Calculations on α-cristobalite SiO2 (P41212) with r²SCAN yield a volume per atom of 14.4 Å^3/atom. As measured, it has a volume of 14.27 Å³/atom (diffraction).
Calculations on AlB3N4 (Imm2) with PET-MAD-S 1.6+D3(BJ) (machine-learned potential) yield a volume per atom of 10.2 Å^3/atom.